## orthorhombic CaScAsO [Pmma, No. 51], P_O, site fraction 1/8
DFT-HSE06 results
calculated widest gap near the Fermi level: 0.501 eV
calculated gap between filled and empty levels: 0.000 eV

## tetragonal Ba3CrO5 [I4/mcm, No. 140], V_O⁰ (next to 6 Ba), 36-atom supercell
DFT-HSE06 results
calculated widest gap near the Fermi level: 1.806 eV
calculated gap between filled and empty levels: 0.000 eV
net spin moment of the cell: 10 μB
largest spin moment on one atom: 2.057 μB

## trigonal S (elemental sulfur) [P32, No. 145]
DD-RSH-CAM results
calculated widest gap near the Fermi level: 3.579 eV
calculated gap between filled and empty levels: 3.579 eV
measured: S (Fddd): band gap 2.5 eV

## orthorhombic ordered Ga0.25Al0.75Sb [Amm2, No. 38], As_Sb (next to 4 Al), site fraction 1/16
TPSSh results
calculated widest gap near the Fermi level: 1.165 eV
calculated gap between filled and empty levels: 1.165 eV

## thortveitite-type indium digermanate [C2/m, No. 12]
DFT-HSE06 results
calculated widest gap near the Fermi level: 3.870 eV
calculated gap between filled and empty levels: 3.870 eV
measured: band gap 4.43 eV

## orthorhombic CaMn2NAs [Cmcm, No. 63], Ca_i⁰, 30-atom supercell
B3LYP results
calculated widest gap near the Fermi level: 0.847 eV
calculated gap between filled and empty levels: 0.615 eV
net spin moment of the cell: 0.000 μB
largest spin moment on one atom: 3.541 μB

## rhombohedral KICl2 (potassium iododichloride) [R-3m, No. 166], Te_I, site fraction 1/7
DFT-HSE06 results
remark: doubtful: the run may have ended in a false, metastable or unconverged electronic or spin state
calculated widest gap near the Fermi level: 1.528 eV
calculated gap between filled and empty levels: 0.000 eV

## Ga5P3As2 [Imm2], neutral P vacancy (site 2 of 2), 50-atom cell
DD-r²SCANH results
remark: doubtful
calculated widest gap near the Fermi level: 0.626 eV
measured: undoped GaAs0.4P0.6 (alloy, F-43m): band gap 2.1 eV (300 K)

## MgAl2O4 spinel [Fd-3m], Se substituting for O, 1 in 32
mBJ results
calculated widest gap near the Fermi level: 5.770 eV
calculated gap between filled and empty levels: 5.770 eV

## Rb2PdF2Cl2 [Cmmm]
TASK results
calculated widest gap near the Fermi level: 3.796 eV
calculated gap between filled and empty levels: 2.139 eV

## zinc orthosilicate phase II
AM05 results
calculated widest gap near the Fermi level: 2.839 eV
calculated gap between filled and empty levels: 2.839 eV
measured: Zn2SiO4 (willemite, R-3): band gap 5.4 eV

## FrAsH [C2/m], neutral Fr vacancy, 36-atom cell
DFT-HSE06 results
calculated widest gap near the Fermi level: 1.001 eV
calculated gap between filled and empty levels: 0.000 eV

## tetragonal Rb2TeO4 (rubidium tellurate) [I4/mmm, No. 139]
DFT-r2SCAN results
calculated widest gap near the Fermi level: 1.827 eV
calculated gap between filled and empty levels: 1.827 eV

## triclinic ordered Sn0.375Ge0.625Se0.125Te0.875 [P1, No. 1]
HSE12 results
calculated widest gap near the Fermi level: 0.656 eV
calculated gap between filled and empty levels: 0.656 eV

## rhombohedral Ba3NiO4 [R-3c, No. 167], S_O (next to 6 Ba), site fraction 1/16
AM05 results
remark: doubtful
calculated widest gap near the Fermi level: 1.019 eV

## trigonal Y2H2ClI3 [P3m1, No. 156], H_i⁰, 32-atom supercell
rVV10 results
calculated widest gap near the Fermi level: 2.087 eV
calculated gap between filled and empty levels: 0.449 eV

## trigonal ordered Ga0.625Al0.375P0.375As0.625 [P3m1, No. 156]
DD-r²SCANH results
calculated widest gap near the Fermi level: 1.868 eV
calculated gap between filled and empty levels: 1.868 eV

## MgAl2Se4 [I-4]
DD-RSH-CAM results
calculated widest gap near the Fermi level: 4.326 eV
calculated gap between filled and empty levels: 4.326 eV

## MgAg2SnSe4 [I-4], Cd substituting for Ag (site 2 of 2), 1 in 8
DFT-HSE06 results
calculated widest gap near the Fermi level: 1.038 eV
calculated gap between filled and empty levels: 0.000 eV

## orthorhombic Ba2CdSb2 [Cmc21, No. 36], Ba_i⁰, 30-atom supercell
DFT-HSE06 results
calculated widest gap near the Fermi level: 0.861 eV

## orthorhombic perovskite scandium orthoaluminate, Te_Al, site fraction 1/8
DD-RSH-CAM results
remark: doubtful
calculated widest gap near the Fermi level: 2.738 eV

## kesterite copper zinc tin selenide [I-4, No. 82]
PBE0-1/3 results
remark: doubtful
calculated widest gap near the Fermi level: 1.993 eV
measured: band gap 1.0 eV (tetragonal)

## Cd5S2SeTe2 [Cm]
evGW0@PBEsol results
calculated widest gap near the Fermi level: 0.932 eV
calculated gap between filled and empty levels: 0.932 eV

## orthorhombic In3Al4N7 [Imm2, No. 44], P_N (next to 3 Al and 1 In), site fraction 1/14
SOGGA11-X results
calculated widest gap near the Fermi level: 3.533 eV
calculated gap between filled and empty levels: 3.533 eV

## monoclinic Mg3Cd3SSe5 [Cm, No. 8], Al_Cd (site 2 of 3), site fraction 1/9
PBEsol+D3 results
calculated widest gap near the Fermi level: 1.650 eV
calculated gap between filled and empty levels: 0.000 eV

## vacancy-ordered double perovskite cesium hexachlorotellurate(IV) [Fm-3m, No. 225], V_Cl⁰, 36-atom supercell
DFT-PBEsol results
remark: doubtful
calculated widest gap near the Fermi level: 1.104 eV
measured: undoped Cs2TeCl6 (Fm-3m): optical gap 2.51 eV (powder, optical absorption edge)

## monoclinic K2TiS3 [C2/c, No. 15], V_S⁰ (6-fold site), 24-atom supercell
B3PW91 results
calculated widest gap near the Fermi level: 1.903 eV
calculated gap between filled and empty levels: 1.333 eV

## orthorhombic MgScAg2F7 [Imm2, No. 44]
DFT-HSE06 results
calculated widest gap near the Fermi level: 4.177 eV
calculated gap between filled and empty levels: 4.177 eV

## hexagonal Mg3BN3 (magnesium boronitride) [P63/mmc, No. 194], Ge_B, site fraction 1/8
DFT-HSE06 results
calculated widest gap near the Fermi level: 1.158 eV
calculated gap between filled and empty levels: 1.158 eV
net spin moment of the cell: 1 μB
largest spin moment on one atom: 0.186 μB

## wurtzite zinc(II) sulfide [P63mc, No. 186], Te_S, x_Te = 25%
DFT-r2SCAN results
calculated widest gap near the Fermi level: 0.767 eV
calculated gap between filled and empty levels: 0.767 eV
measured: undoped ZnS (P63mc): band gap 3.87 eV

## rhombohedral La4Ti3O12 [R-3, No. 148], Sn_La (6-fold site), site fraction 1/8
DFT-HSE06 results
calculated widest gap near the Fermi level: 2.187 eV
calculated gap between filled and empty levels: 1.244 eV
net spin moment of the cell: 1 μB
largest spin moment on one atom: 0.247 μB
measured: undoped La4Ti3O12 (R-3): band gap 3.9 eV (powder, diffuse reflectance)

## triclinic InCrBF6 [P1, No. 1], Cu_Cr, site fraction 1/4
DFT-HSE06 results
calculated widest gap near the Fermi level: 2.339 eV
calculated gap between filled and empty levels: 1.010 eV
net spin moment of the cell: 13 μB
largest spin moment on one atom: 3.702 μB